DFT results

| crystal | symmetry | case | measured | functional | remark | index of refraction | double refraction |
|---|---|---|---|---|---|---|---|
| Bi2Mo3O12 | P21/c | on the r2SCAN+rVV10 structure | - | DFT (r2SCAN) | of the electrons alone, at long wavelengths | 2.29 | 0.149 |
| lithium iodate | #173 | - | refractive index = 1.86 (single crystal), size of the birefringence = 0.15 (α, single crystal, approximate, no - ne) | r2SCAN0 | of the electrons alone, at long wavelengths | 1.77 | 0.122 |
| kyawthuite (bismuth antimonate) | - | - | - | BLYP | of the electrons alone, at long wavelengths | 2.35 | 0.199 |
| santarosaite (copper(II) metaborate) | - | - | refractive index = 1.75 (at 589 nm), size of the birefringence = 0.0031 (at 800 nm, 293 K, static birefringence at the 1.55 eV probe energy) | DFT (PBEsol) | of the electrons alone, at long wavelengths | 2.29 | 0.223 |
| chalcopyrite zinc silicon diphosphide | #122 | - | refractive index = 3.06 (at 900 nm, in the basal plane, 300 K), size of the birefringence = 0.007 (at 2066 nm, 300 K) | DFT (r2SCAN) | of the electrons alone, at long wavelengths | 3.08 | 0.0148 |
| magnesium ditantalate | #136 | - | refractive index = 2.18 (along c, direct focusing in a polarizing microscope) | DFT (LDA) | of the electrons alone, at long wavelengths | 2.27 | 0.105 |
| triclinic zinc molybdenum oxide | - | - | - | DFT (LDA) | of the electrons alone, at long wavelengths | 1.98 | 0.0759 |
| orthorhombic praseodymium scandium oxide | - | - | PrScO3 (Pnma): refractive index = 2.2 (film, ellipsometry at 400 nm) | r2SCAN0 | of the electrons alone, at long wavelengths | 2.02 | 0.0422 |